First-principles data

Q: What does BLYP give for Sr2Si5N8 (Pmn21)?
A: The formation energy from the elements is -1.1 eV per atom.

Task: estimate the HSEsol result for Hg<sub>3</sub>Se<sub>4</sub>Tl<sub>2</sub> (C2/c, no. 15).
Answer: formation energy from the elements -0.3 eV per atom

Task: estimate the PET-MAD (a learned potential that was trained on r2SCAN), at its own relaxed structure and not DFT's result for calcium carbide (I4/mmm, no. 139).
Answer: formation energy from the elements -0.1 eV per atom
Measurements on it find a formation enthalpy of -59.8 kJ/mol, or -0.207 eV/atom (C11, 298 K).

Q: What does revTPSS give for CePt (Cmcm, no. 63)?
A: The formation energy from the elements is -0.9 eV per atom.
As measured, it has a formation enthalpy of -207.6 kJ/mol (298 K, high temperature calorimetry).

Q: What does HSEsol give for Cd2SnO4 (Pbam)?
A: The formation energy from the elements is -1.4 eV per atom.

Q: What does BLYP give for iridium oxide (P4<sub>2</sub>/mnm, no. 136)?
A: The formation energy from the elements is -0.9 eV per atom.
Measurements on it find a formation enthalpy of -241.5 kJ/mol (298 K).

Task: estimate the r2SCANh result for Cr<sub>2</sub>O<sub>8</sub>Sr<sub>3</sub> (R-3m, no. 166).
Answer: formation energy from the elements -2.7 eV per atom

Task: estimate the optB88-vdW result for antifluorite magnesium stannide (Fm-3m, no. 225).
Answer: formation energy from the elements -0.3 eV per atom
As measured, it has a formation enthalpy of -76.57 kJ/mol (antifluorite, 300 K).

Q: What does PBE0 give for beta-strontium cyanamide (R-3m, no. 166)?
A: The formation energy from the elements is -0.9 eV per atom.
Measurements on SrCN2 (phase not stated) find a formation enthalpy of -72.5 kcal/mol (298 K).

Q: What does LAK give for antifluorite beryllium carbide?
A: The formation energy from the elements is -0.2 eV per atom.
When it is measured, the formation enthalpy is -27.96 kcal/mol, or -0.4042 eV/atom (298.15 K).

Q: What does optB86b-vdW give for CdI2-type germanium diiodide (P-3m1, no. 164)?
A: The formation energy from the elements is -0.3 eV per atom.
As measured, it has a formation enthalpy of -77.83 kJ/mol (powder, 298 K, solution calorimetry).

Task: estimate the vdW-DF-cx result for hexacarbonylchromium (Pnma, no. 62).
Answer: formation energy from the elements -0.8 eV per atom

Task: estimate the r2SCAN+D3 result for potassium ferrite (Pbca, no. 61).
Answer: formation energy from the elements -1.8 eV per atom
As measured, KFeO2 (Pbca) has a formation enthalpy of -691 kJ/mol (298 K, thermochemical tables).

Task: estimate the LAK result for Li2BeF4 (R-3).
Answer: formation energy from the elements -3.4 eV per atom
Measurements on it find a formation enthalpy of -544.25 kcal/mol (298 K).

Q: What does DFT (r2SCAN) give for europium hexaboride (Pm-3m, no. 221)?
A: The formation energy from the elements is -0.6 eV per atom.

Task: estimate the revPBE result for dysprosium vanadate (I4<sub>1</sub>/amd, no. 141).
Answer: formation energy from the elements -2.9 eV per atom

Task: estimate the RPBE result for BiSbSe<sub>2</sub>Te (R3m, no. 160) (remark: it relaxed far from the starting structure).
Answer: formation energy from the elements -0.3 eV per atom

Task: estimate the r2SCAN0 result for Sr2AlNbO6 (Fm-3m).
Answer: formation energy from the elements -3.3 eV per atom

Task: estimate the vdW-DF2 result for RbSc(SeO3)2 (P63mc).
Answer: formation energy from the elements -1.9 eV per atom

Task: estimate the r2SCANh result for AlB2-type uranium diboride.
Answer: formation energy from the elements -0.7 eV per atom
Experimentally, it has a formation enthalpy of -39.3 kcal/mol (298 K).

Task: estimate the PBE+U result for sodium ditungstate (Cmce, no. 64).
Answer: formation energy from the elements -2.3 eV per atom
In the lab, Na2W2O7 (Cmce) shows a formation enthalpy of -2.266 eV/atom (298 K).

Task: estimate the SCAN result for PdSc (Pm-3m, no. 221).
Answer: formation energy from the elements -1.0 eV per atom
In the lab, it shows a formation enthalpy of -178.6 kJ/mol, or -0.9255 eV/atom (powder, direct synthesis calorimetry).

Q: What does HSE06, corrected for spin-orbit coupling give for Ba<sub>2</sub>O<sub>11</sub>Te<sub>2</sub>V<sub>2</sub> (P2<sub>1</sub>/m, no. 11)?
A: The formation energy from the elements is -2.2 eV per atom.

Q: What does PBE0 give for Heusler AlCo<sub>2</sub>Ti?
A: The formation energy from the elements is -0.7 eV per atom.
When it is measured, the formation enthalpy is -220 kJ/mol (powder, 298 K, high-temperature direct synthesis calorimetry).